Q: What does r2SCAN+rVV10 give for rs-MgO (16-f.u. supercell, 2 Mg replaced with Ba) (one quasi-random cell, stress-free, space group Fmm2, pseudocubic axes a ≤ b ≤ c) (remark: not checked against measurements; the rock-salt cell is partly reconstructed)?
A: The lattice parameter along the a axis is 4.139 Å, the lattice constant b is 4.618 Å, the lattice constant c is 4.618 Å, the V/f.u. is 22.06 Å³ and the maximum absolute deviation of the lattice angles α, β, γ from 90° is 2.1 °.

Q: What does r²SCAN give for calcium and tantalum co-doped zinc blende GaN, 25 at.% Ca and 12.5 at.% Ta on the cation sublattice (stress-free, one quasi-random Ga30Ca12Ta6N48 cell) (remark: not checked against measurements)?
A: The cell parameter a is 4.725 Å.

Task: estimate the LDA result for gadolinium-doped HfO2 in the polar Pca2_1 phase, Gd on 6.25% of cation sites with compensating V_O on 1.56% of O sites ((111) film at +2% biaxial strain, one quasi-random Hf30Gd2O63 cell) (remark: not checked against measurements).
Answer: cell parameter a 5.237 Å, b 5.039 Å and c 5.063 Å

Q: What does r²SCAN give for Heusler SnPt2Sc (remark: the lattice has imaginary phonons at 295 K in one or more functionals)?
A: The unit-cell edge length a is 6.569 Å.
Experiment gives it a = 6.514 Å (diffraction).